Calculations on Ga4Ca2Sr (Immm) with r²SCAN+D4 yield an average volume per atom of 25.8 Å³ per atom. Calculations on MgBa4Te5 (R-3m) with DFT-PBEsol yield an average volume per atom of 38.2 Å³ per atom. Calculations on Al3Zn2Mg (Cmmm) with PET-OMat-S (machine-learned potential) yield an average volume per atom of 17.0 Å³ per atom. Experimentally, TlLi3 (Fm-3m) at ambient pressure has a volume of 18.55 Å³/atom (diffraction). Calculations on TlLi3 (Fm-3m) (at 4.5 GPa) with SOGGA yield an average volume per atom of 15.5 Å³ per atom. Calculations on Sb4Se3 (R-3m) with rVV10 yield an average volume per atom of 29.7 Å³ per atom. Calculations on Sc6NiPd2Zn3 (Cmmm) with hybrid DFT (HSE06) yield an average volume per atom of 18.1 Å³ per atom. Calculations on CdPb2Se2Te (P-3m1) with CAM-B3LYP+SOC yield an average volume per atom of 29.3 Å³ per atom. Calculations on Al4InP4Sb (R3m) (-1.5% uniaxial strain along [11-20]) with GAM yield an average volume per atom of 23.2 Å³ per atom. Calculations on half-Heusler SnRhTa with DFT (r2SCAN) yield an average volume per atom of 19.5 Å³ per atom. Calculations on NbMo2VC4 (Cmmm) with hybrid DFT (HSE06) yield an average volume per atom of 10.0 Å³ per atom. Calculations on Cd2GeSiAsP3 (P1) with DFT (r2SCAN) yield an average volume per atom of 22.5 Å³ per atom. With DFT (r2SCAN), we obtain for Ga2AlP2Bi (Imm2) an average volume per atom of 23.6 Å³ per atom. With SCAN+rVV10, we obtain for Be2TeO (P-4m2) an average volume per atom of 13.4 Å³ per atom. Calculations on ZnHgSe2 (P-4m2) with Stillinger-Weber (force field) yield an average volume per atom of 25.3 Å³ per atom. Calculations on In2P2S2Te5Se (P1) (+1% uniaxial strain along [010]) with PET-OMAD-S (machine-learned potential) yield an average volume per atom of 30.1 Å³ per atom. With DFT-PBEsol, we obtain for PtSnSe4 (Imma) an average volume per atom of 25.0 Å³ per atom. In experiments on BaTiO3 (R3m) at ambient pressure, the volume is 12.84 Å³/atom (diffraction). Calculations on rhombohedral BaTiO3 (R3m) (at 16 GPa) with DFT (LDA) yield an average volume per atom of 11.4 Å³ per atom. Experiment gives unstrained NiSi2 (Fm-3m) a volume of 13.17 Å³/atom (diffraction). Calculations on CaF2-type nickel disilicide (+1% uniaxial strain along [110]) with BEEF-vdW yield an average volume per atom of 13.5 Å³ per atom. Calculations on Ti4PAsBiSb (P2/m) (-3% biaxial strain in the (001) plane) with MACE-MPA-0 (machine-learned potential) yield an average volume per atom of 18.5 Å³ per atom. In experiments on PdMn (P4/mmm), the volume is 14.84 Å³/atom (diffraction). With DFT (r2SCAN), we obtain for L10 PdMn an average volume per atom of 14.9 Å³ per atom. Calculations on Al2Pt3La (P6/mmm) with HSE12s yield an average volume per atom of 18.0 Å³ per atom. Calculations on AlRbGeBr6 (P312) with PET-OMat-S (machine-learned potential) yield an average volume per atom of 36.4 Å³ per atom. Calculations on AgPt4MgSb (P4/mmm) with MS-B86bl yield an average volume per atom of 17.0 Å³ per atom. When unstrained RhNb3 (Pm-3n) is measured, the volume is 16.73 Å³/atom (diffraction). With PET-OMat-S (machine-learned potential), we obtain for RhNb3 (Pm-3n) (-0.5% uniaxial strain along [110]) an average volume per atom of 17.3 Å³ per atom.